Within SevenNet-l3i5 (machine-learned potential), La2TiZnAs2O2 (P-4m2, tetragonal) is found to have a c44 of 27.27 GPa, a ν (Hill average) of 0.304, a polycrystalline longitudinal elastic wave velocity vl of 4.161 km s⁻¹, a S-wave velocity of the polycrystalline material of 2.206 km s⁻¹ and a Debye temperature ΘD from the average sound velocity of 272.9 K.

Within HSE06, Ga4BPAs4 (Imm2, orthorhombic) is found to have a longest Ga–neighbour distance in the first coordination sphere of 2.422 angstrom.

Within r2SCAN, SrO3 (P-421m, tetragonal) is found to have a B0 of 83 GPa.

Within rMS-RPBEl, Tl4RuO4 (C2/m, monoclinic) is found to have a DOS within ~0.2 eV of EF of 0.257 states/eV per atom, a spin polarisation near the Fermi level of 97.44 % and a highest spin moment of any atom of 1.521 μ_B.

InAl4P2As3 (I-4m2, tetragonal) was studied in HSE06 (remark: doubtful), where its effective mass of electrons equals 0.39 m₀.

Within r2SCAN, CrRhNi2 (F222, orthorhombic) (-2.4% equibiaxial strain in (001)) is found to have a mean atomic volume of 11.6 Å³ per atom.

Within HSE06, CaSrTi2O6 (I-42m, tetragonal) (4 GPa) is found to have a calculated band gap Eg of 3.73 eV.

Nb2TaMo6 (C2/m, monoclinic) (under uniaxial strain of -3% in the [100] direction) was studied in r2SCAN, where its mean atomic volume equals 16.2 Å³ per atom.

Within r2SCAN, Sr2LiO2I (R-3m, rhombohedral) is found to have a calculated lowest direct band-gap energy E_dir of 2.787 eV.

SrSnF6 (R-3, rhombohedral) was studied in PBEsol, where its formation energy equals -3.09 eV/atom.

Within PBEsol, calcium acetylide (I4/mmm, tetragonal) (-1.2% equibiaxial strain in (110)) (remark: without LO-TO splitting) is found to have a highest phonon wavenumber at q = 0 (without LO–TO splitting) of 1874 cm⁻¹. Experimentally, unstrained CaC2 (I4/mmm) has a highest zone-centre phonon of 1864 cm⁻¹ (powder, Raman at room temperature).

Within DD-RSH-CAM, CsKTeF6 (P312, trigonal) is found to have a calculated band gap Eg of 8.42 eV.